DFT results

DFT (r2SCAN) gives BiSbSTe2 (Pm) (remark: doubtful: it includes the strain energy of another functional's geometry) an enthalpy of formation of -0.19 eV per atom.

DFT-PBEsol gives Te5Se4 (P1) a unit-cell edge length a of 6.989 Å, a b of 6.989 Å and a c of 7.032 Å.

DFT (LDA) gives the (110) face of chalcopyrite cadmium silicon diarsenide (4.2 Å thick layer) a conduction band minimum below the vacuum level of 4.38 eV. In experiments on CdSiAs2 (chalcopyrite, I-42d), the electron affinity is 3.85 eV.

hybrid DFT (HSE06) predicts that the (100) surface of Bi2Se3 (Pnma) (17.5 Å film) has an E_vac − E_VBM of 5.60 eV.

DFT-PBE gives the neutral point defect V_Zn in zinc aluminate spinel (simulation box of 28 atoms) a net spin magnetisation per cell of 2 μ_B and a highest spin moment of any atom of 0.361 μ_B.

r²SCAN+rVV10 gives a sheet of 2H-WSSe (1L) a calculated direct gap Eg,dir of 1.939 eV. In experiments on WSSe (alloy, P63/mmc), the optical gap is 1.77 eV (1 layer, micro-photoluminescence peak).

DFT-PBE predicts that the point defect Cd_Ga in Al2Ga2GeO8 (C2/m) (1 out of 4) (remark: doubtful: the moment doesn't fit the electron count, so bands are partly filled on this k-mesh) has a net spin magnetisation per cell of 0.500 μ_B and a highest spin moment of any atom of 0.104 μ_B.

DFT-PBEsol gives GePb3C3Sn (P3m1) a mean atomic volume of 20.7 Å³ per atom.

DFT (r2SCAN) gives Zn3HgSe4 (Cm) a mean Se–neighbor distance (4 nearest neighbors) of 2.513 Å.

DFT-PBE gives Li3LaCSe (P3m1) an elastic Debye temperature θD of 388.1 K.

PET-OMAD-S (machine-learned potential) predicts that the (11-20) face of Ti2CN (R-3m) (7.6 Å thick layer) has a surface energy σ of 3.50 J/m2.

PET-MAD-S 1.6 (machine-learned potential) gives InAuPdPt (Pmm2) an isotropic shear modulus μ (Hill approximation) of 45.56 GPa, a Young's modulus (Voigt–Reuss–Hill average) of 123.2 GPa, a Poisson's ratio (Voigt–Reuss–Hill average) of 0.352, an aggregate compressional wave velocity VP of 3.642 km s⁻¹, a transverse elastic wave velocity in the polycrystal of 1.740 km s⁻¹ and an elastic Debye temperature θD of 226.9 K.

DFT-PBE gives the (001) surface of EuS (Fm-3m) (11.4 Å film) a calculated band gap Eg of 0.00 eV. Experimentally, bulk EuS (Fm-3m) has an optical gap of 1.64 eV (at an unstated temperature, by optical absorption).

DFT (r2SCAN) gives Te4Se5 (P1) (remark: doubtful: it includes the strain energy of another functional's geometry) an enthalpy of formation of -0.01 eV per atom.

DFT (r2SCAN) gives the (010) face of monoclinic yttrium orthoniobate (5.5 Å thick layer) an E_vac − E_VBM of 7.41 eV.

DFT (LDA) predicts that a neutral C interstitial in YCI (C2/m) (24-atom cell, from the pure elements) (remark: doubtful: it includes the strain energy of another functional's geometry) has a formation enthalpy of 1.97 eV.

DFT (r2SCAN) gives the (100) face of palladium diphosphide (PdP2) (C2/c) (8.8 Å thick layer) a surface energy σ of 1.11 J/m2.

SCAN gives the neutral point defect V_Hg in HgBa (Pm-3m) (barium-rich, 32 atoms/cell) (remark: doubtful: it includes the strain energy of another functional's geometry) a formation enthalpy of -0.03 eV.

LAK predicts that InAlO3 (Cm) (remark: doubtful) has a harmonic mean of the directional hole effective masses of 2.696 mₑ.

DFT-PBEsol gives the (001) face of NiRuSi2 (P2_1) (9.1 Å thick layer) a WF of 4.45 eV.

HSE06+D3(BJ) predicts that GaAl2In9As12 (Cm) (remark: doubtful: it includes the strain energy of another functional's geometry) has a ΔE_mix vs. R3m In3AlAs4 and R3m In3GaAs4 of 0.499 meV atom⁻¹.

vdW-DF-cx gives a sheet of Bi2Sb2SeTe5 (Pm) (1 layer) (remark: doubtful) an E_vac − E_VBM of 5.41 eV.

DFT-PBEsol predicts that the point defect Sn_Sb in CuPt-ordered Ga2AsSb (R3m) (1 out of 7) has a unit-cell edge length a of 4.158 Å, a c of 20.65 Å, a mean distance between the dopant and its 4 nearest neighbours of 2.578 Å and a relative change in mean atomic volume of -0.089 %.

DFT (r2SCAN) predicts that the (010) face of barium diselenide (BaSe2) (C2/c) (7.2 Å thick layer) has a calculated band gap Eg of 1.01 eV.

HSE06@PBE gives PbFCl-type PbFI a calculated band gap Eg of 2.52 eV.

PBE0 gives Zn2Sn2Sb3P (P1) (remark: doubtful: it includes the strain energy of another functional's geometry) a ΔE_mix vs. I-42d ZnSnSb2 and I-42d ZnSnP2 of 23.43 meV atom⁻¹.

MEAM (force field) gives the (110) face of rock-salt titanium mononitride (8.9 Å thick layer) a surface energy σ of 3.25 J/m2.

DFT (r2SCAN) gives the neutral point defect V_Sn (site 2 of 2) in Sn2Cu5Ag (Pmm2) (simulation box of 32 atoms) a mean radial shift ⟨Δr⟩ of the defect's first neighbours (negative if inward) of -0.092 Å and a max. displacement of host atoms of 0.140 Å.

revPBE gives t-hafnium dioxide a mean atomic volume of 11.6 Å³ per atom. In experiments on HfO2 (P21/c), the volume is 11.53 Å³/atom (diffraction).

DFT-PBE predicts that Li8Ge2SO7 (Pm) has a conduction-band effective mass of 0.55 mₑ.

HSE06+D3(BJ) gives the (001) face of rock-salt barium monoselenide (Fm-3m) (16.4 Å thick layer) a calculated direct gap Eg,dir of 2.661 eV. Experiment gives bulk BaSe (NaCl structure, Fm-3m) a smallest direct gap of 3.66 eV (2 K, at X).

DFT (LDA) gives the (11-20) face of NbTaN2 (P-6m2) (4.4 Å thick layer) (remark: doubtful: it includes the strain energy of another functional's geometry) a surface energy σ of 3.81 J/m2.